DFT results

[r2SCAN meta-GGA] ZrGeO4 in I41/a, +0.8% biaxial strain in the (100) plane (remark: without LO-TO splitting): highest phonon wavenumber at q = 0 (without LO–TO splitting) = 787 cm^-1; vs measured: unstrained ZrGeO4 (I41/a): highest zone-centre phonon = 802 cm⁻¹ (powder, Raman spectroscopy)
[PET-OMAD-S+D3(BJ) (machine-learned potential)] ordered In0.25Ga0.75Te0.75S0.25 in P3m1: volume = 27.2 Å³/atom
[r2SCAN meta-GGA] beryllia in I4/m: volume = 8.0 Å³/atom; vs measured: BeO (P63mc): volume = 6.90 Å³/atom (diffraction)
[r2SCAN meta-GGA] Hg2MnZnS2Se2 in P1, +3% (001) biaxial strain: highest Gamma-point phonon wavenumber of the calculated cell = 269.8 cm^-1, maximum local spin moment = 4.399 μB, E(ε) − E(0) = 12.25 meV/atom, average in-plane stress (σxx + σyy)/2 (tensile > 0) = 2.586 GPa
[r2SCAN meta-GGA] magnesium metastannate in C2/m: lowest zone-centre optic mode frequency (negative when imaginary) = 89.91 cm^-1
[DFT (PBEsol)] sphalerite-type cadmium selenide: volume = 28.2 Å³/atom; vs measured: CdSe (P63mc): volume = 28.05 Å³/atom (diffraction)
[DFT-LDA] rhombohedral aluminium carbide, +1.8% shear deformation between [0001] and [11-20]: E(ε) − E(0) = 1.263 meV/atom, shear stress component = 2.035 GPa
[r2SCAN meta-GGA] Cs3AuBr2 in I4/mmm: formation enthalpy = -1.51 eV atom⁻¹
[DFT (PBEsol)] Mg2CuAlSe4 in I-42m, -3% (100) biaxial strain (remark: without LO-TO splitting): highest phonon wavenumber at q = 0 (without LO–TO splitting) = 356 cm^-1
[DFT (PBEsol)] BaAgN2 in P4/mmm: bulk elastic modulus = 84 GPa
[r2SCAN+rVV10] ordered Ta0.75Nb0.25CoGe in P-43m, +0.5% [110] uniaxial strain: volume = 15.1 Å³/atom
[DFT-LDA] ordered Cd0.6Zn0.4S0.6Se0.4 in R3m: effective mass of electrons = 0.09 m_0